formula, symmetry, case, functional, result, measured
rhombohedral Bi2Te3 (bismuth telluride), R-3m, "2D form, 1-layer", rev-vdW-DF2, theoretical Eg^dir 1.293 eV, bulk Bi2Te3 (R-3m): smallest direct gap = 0.18 eV
pyrite-type zinc disulfide(001) surface, -, 12.0 Å thick film, PW91, EA 3.7 eV, -
AuAgZn2, Fm-3m, "(110) surface, 6.6 Å film", r2SCAN+rVV10, work function φ 4.7 eV, -
rhombohedral CaSiGe, R3m, -, GGA-PBEsol, N(E) within ~0.4 eV of EF 0.259 states/eV per atom; mixing energy relative to CaSi2 and CaGe2 in the R-3m structure 14.53 meV/atom, -
GeBi2Se2Te2, R3m, -, LDA, C44 34.89 GPa, -
bcc iron(001) surface, Im-3m, 18.5 Å thick film, GGA-PBE, work function φ 3.9 eV, "work function = 4.4 eV ((001) face, approximate value)"
ordered Sn0.5Si0.5O2, -, "slab model of the (010) surface, t_film ≈ 10 Å, surface ∥ parent {110}_tet, S replacing the outermost O", GGA-PBE, average nearest-neighbor distance ⟨dNN⟩ 1.908 angstrom; thickness d from the bottommost to the topmost atom 10.08 angstrom; substituent–host nearest-neighbor distance in the film 2.194 angstrom, -
wurtzite mercury telluride, P6_3mc, -, GGA-PBEsol, V/N 35 Å³/atom, HgTe (F-43m): volume = 33.70 Å³/atom (diffraction)
orthorhombic ordered Ge0.5Si0.5O2(010) surface, Cmmm, 6.1 Å thick film, PBE+D3, E_vac − E_VBM 7.9 eV, -
ScCdInO4, R3m, "(11-20) surface, 7.0 Å film", GGA-PBE, average nearest-neighbor distance ⟨dNN⟩ 2.089 angstrom; film thickness t from the outermost nuclear positions 5.793 angstrom; separation of the closest pair of atoms 1.932 angstrom, -
trigonal La2PI2, P-3m1, "2D form, 1-layer", PBE+D3, N(E) within ~0.2 eV of EF 0.362 states/eV per atom, -
delta′-dititanium nitride(001) surface, I4_1/amd, 4.4 Å thick film, GGA-PBEsol, average nearest-neighbor distance ⟨dNN⟩ 2.079 angstrom; film thickness t from the outermost nuclear positions 2.521 angstrom; separation of the closest pair of atoms 2.075 angstrom, -